DFT results

Crystal	Symmetry	Functional	Volume [A^3/atom]	expt.
Re3Se6Tl2	C2/c	r2SCAN+rVV10	23.9	volume = 23.44 Å³/atom (diffraction)
Mo7SeBr16Cl8	Cm	r2SCAN+U+rVV10	28.9	-
CNb3	Pmmn	r²SCAN	15.3	-
ScAlO3 perovskite	Pnma	r2SCAN+rVV10	9.2	volume = 9.30 Å³/atom (293 K, diffraction)
SbTeS2	P1	vdW-DF-cx	27.5	-
RbNb6S8	P-3	r²SCAN	18.6	-
Hf2Fe7	C2/m	r²SCAN	13.7	-
Ni8O32Rh15Zr	P1	r2SCAN+U	11.1	-
Y5Ge2O12	C2/m	r²SCAN	12.7	-
BaMn2Nd2O7	I4/mmm	r²SCAN	13.0	-
AuBiCa	F-43m	r²SCAN	27.4	volume = 26.80 Å³/atom (diffraction)
CoGeY	Pnma	r²SCAN	17.9	-
AsInTe3	P21/c	HSE	36.7	-
CdMg2S4Zn	I-42m	r²SCAN	22.4	-
B4Ba7S13	C2/c	r²SCAN	26.2	volume = 25.84 Å³/atom (diffraction)
LiMg2GaS4	I-42m	r2SCAN+rVV10	21.2	-
Mg18S18Se18SnZn17	P3m1	r2SCANh	23.1	-
AuGaLi	P63/mmc	r²SCAN	16.1	-
Mg6Ge2Si	Immm	r²SCAN	21.4	-
Ca2HfO4	Pbca	r2SCAN+rVV10	13.6	-
thallium gallium ditelluride	I4/mcm	r2SCAN+rVV10	30.6	volume = 30.48 Å³/atom (diffraction)
AgSbTe	C2/m	r2SCANh	29.9	-
As3V4	C2/m	r²SCAN	15.5	volume = 15.09 Å³/atom (diffraction)
AlBaH5	Pmn21	r²SCAN	14.0	-